compound & symmetry & system & method & remark & result & observed \\
\hline
RbKO6 & No. 12 & - & PBEsol & - & volume 17 Å³/atom & - \\
Si3C2Ge & No. 8 & - & LDA & - & volume 13 Å³/atom & - \\
ScGeSbTe4 & No. 160 & +1.5% (0001) biaxial strain & rVV10 & without LO-TO splitting & maximum zone-center phonon frequency (no LO-TO splitting) 215 cm-1 & - \\
Pb4SeTe3 & P4/mmm & -1.5% biaxial strain in the (110) plane & PBEsol & - & strain energy 6.337 meV atom⁻¹; mean in-plane normal stress in the tension-positive convention -2.193 GPa & - \\
Fr2PdPtO4 & Amm2 & - & PET-MAD-S 1.6 (machine-learned potential) & - & highest Γ-point phonon frequency of the simulation cell 611.6 cm-1; mixing energy relative to FrPtO2 and FrPdO2 in the Cmcm structure -13.03 meV atom⁻¹ & - \\
zinc-blende beryllia & - & - & G0W0+BSE & - & real part of the complex refractive index at 589 nm with excitonic effects 1.761 & BeO (bromellite (wurtzite type), P63mc): refractive index 1.719 (at 589 nm) \\
InNiSn & No. 129 & - & r2SCAN & - & bulk resistivity at room temperature 16 μΩ-cm & - \\
C3Si2 & No. 141 & - & r2SCAN & - & volume 9 Å³/atom & - \\
CoNiCuAl3 & No. 156 & - & PBEsol & without LO-TO splitting & maximum zone-center phonon frequency (no LO-TO splitting) 342 cm-1 & - \\
SnGe7 & No. 121 & - & r2SCAN & - & lattice constant a 5.793 Å; unit cell dimension c 11.57 Å; density 5.366 g cm⁻³; mean nearest-neighbour distance 2.482 Å & - \\
Ni2C & No. 58 & - & HSE06 & - & calculated band-gap energy 0.0 eV & - \\
HfTiCN & No. 10 & - & PET-OMat-S (machine-learned potential) & - & G_Hill 171.2 GPa; aggregate Young's modulus Y (VRH) 417.7 GPa; Poisson's ratio ν_H in the Hill approximation 0.220; aggregate compressional wave velocity V_P 7.085 km/s; transverse elastic wave velocity in the polycrystal 4.247 km/s; Debye temperature derived from elastic moduli 628.3 K & HfTiCN (alloy, Fm-3m): Poisson's ratio 0.21 (sound velocity) \\
ZrTiC2 & P-3m1 & - & r2SCAN+D3(BJ) & - & mean density of states in a window of roughly ±0.2 eV centred on E_F 0.145 states/eV per atom & - \\
BeCd3Se2Te2 & Cmm2 & - & r2SCAN & doubtful & orientationally averaged effective hole mass (harmonic average) 0.577 m₀ & - \\
hexagonal lithium peroxide & - & -0.8% (0001) biaxial strain & PBEsol & - & volume 8 Å³/atom & unstrained LiO (P63/mmc): volume 8.47 Å³/atom (diffraction) \\
Au6LiAg & No. 65 & - & WC & - & mean density of states in a window of roughly ±0.4 eV centred on E_F 0.277 states/eV per atom & - \\
TaNi2Ge3 & No. 123 & - & r2SCAN & - & lattice constant a 2.926 Å; unit cell dimension c 10.01 Å; density 10.00 g cm⁻³; mean nearest-neighbour distance 2.544 Å; mean separation ⟨d⟩ between germanium and its 4 closest neighbors 2.533 Å & - \\
PbMg2S2Se & No. 36 & - & HSE06 & - & ΔE_f -1.2 eV atom⁻¹ & - \\
SnGe & No. 216 & - & mBEEF & - & calculated band-gap energy 0.0 eV & - \\
CdZn4S4Se & No. 44 & constrained to the MgZn4S4Se lattice & HISS+SOC & - & calculated band-gap energy 3.2 eV & - \\
RaCd2As2 & P-3m1 & - & SCAN & - & ΔE_f -0.7 eV atom⁻¹ & - \\
KAgZrF6 & P312 & at 20 GPa & PBEsol & - & minimum optical phonon frequency ω_min at the Γ point (imaginary modes negative) -211.1 cm-1; average high-frequency dielectric constant 2.858; directionally averaged long-wavelength refractive index 1.691; birefringence n_∥ − n_⊥ relative to the optic axis -0.110 & - \\
LaZnAl & No. 44 & -2% (001) biaxial strain & r2SCAN & - & lattice constant a 4.581 Å; b lattice parameter 7.612 Å; unit cell dimension c 7.744 Å; density 5.689 g cm⁻³; mean nearest-neighbour distance 2.818 Å; shortest Zn nearest-neighbour distance 2.656 Å & - \\
Ta2GeB & No. 194 & - & LDA & - & ΔE_f -0.6 eV atom⁻¹ & - \\